We ran PBE0 on substitutional Br on the Te site (site 1 of 4) in BiSbSeTe2 (space group Cm, #8) (1 out of 12) (remark: doubtful) and found that its net magnetic moment of the simulation cell (spin only) is 0.000 Bohr magnetons and its highest spin moment of any atom is 0.000 Bohr magnetons.
When substitutional Hf on the Ti site in TiZrBa2O6 (space group Fm-3m, #225) (1 out of 4) is calculated with AM05 (remark: doubtful: it includes the strain energy of another functional's geometry), the ΔE_sub is -1.32 eV.
We ran PBE+D3(BJ) on a 2D sheet of ZrHfS2Se2 (space group Cm, #8) (1 ML) and found that its ionisation energy is 5.76 eV.
We ran PBEsol+D3(BJ) on a neutral Ga-on-In antisite (next to 3 As and 1 P) in Ga2In2PAs3 (space group R3m, #160) (32-atom supercell, referenced to the pure elements) (remark: doubtful: it includes the strain energy of another functional's geometry) and found that its ΔE_f is -0.09 eV.
When B20 MnSi (space group P213) is calculated with SevenNet-0 (machine-learned potential), the V/N is 11.6 Å^3/atom. When it is measured, the volume is 11.82 Å³/atom (diffraction).
We ran DFT (r2SCAN) on substitutional S on the P site (site 3 of 3) in In3P2As (space group Pmm2, #25) (1 out of 8) and found that its computed largest gap near E_F is 0.467 eV and its computed energy of the lowest unoccupied state relative to the highest occupied state is 0.000 eV.
We ran DFT (PBE) on YScIn2Al2N6 (space group C2) and found that its hole eff. mass (directional harmonic avg.) is 0.479 m0.
When cubic GaSb is calculated with DFT (PBEsol), the formation enthalpy is -0.13 eV atom⁻¹. Measurements on it find a formation enthalpy of -41.7 kJ/mol (ZnS type, 298 K).
We ran DFT-LDA on the (111) surface of W (space group Im-3m) (3.6 Å film) (remark: doubtful: it includes the strain energy of another functional's geometry) and found that its surface energy σ is 3.94 J m-2. Measurements on W (bcc, Im-3m) find a mean surface energy of 2.8 J/m².
We ran RPBE on Al5GaP2As4(010) (space group Cm, #8) (thickness t = 18.0 Å) and found that its ionisation energy is 5.11 eV.
When orthorhombic Co2Si(100) (thickness t = 4.8 Å) is calculated with DFT (PBEsol), the density of states N(E) averaged over approximately E_F ± 0.2 eV is 1.144 states/eV per atom, the spin polarization near the Fermi level is -58.35 % and the highest spin moment of any atom is 1.411 Bohr magnetons.
When a neutral Pt-on-Ru antisite in Pt4Ru (space group I4/mmm, #139) (Pt-rich environment, 25 atoms per supercell) is calculated with DFT (PBE), the ΔE_f is 0.15 eV.
We ran DFT-LDA on a 2D sheet of Sc2SeTe2 (space group R-3m, #166) (2 ML) and found that its density of states N(E) averaged over approximately E_F ± 0.2 eV is 0.126 states/eV per atom.
We ran DFT (r2SCAN) on TiGeO4 (space group Cmmm, #65) and found that its length of lattice vector a is 6.384 Å, its b lattice parameter is 6.420 Å, its lattice parameter c is 2.894 Å, its ρ_calc is 5.166 g/cm³, its average nearest-neighbor distance is 1.906 Å and its mean bond length at the Ge site for 6-fold coordination is 1.900 Å.
We ran DFT (PBEsol) on substitutional Ge on the Al site (next to 3 Ni) in Al4CuNi (space group P3m1, #156) (1 out of 16) and found that its ΔE_sub is 0.38 eV.
We ran PBE+D3 on NaCl-type MgTe(001) (thickness t = 17.9 Å) and found that its computed minimum direct band gap is 0.779 eV. As measured, bulk MgTe (F-43m) has a band gap of 3.5 eV (quoted in the Experimental column of Table 1).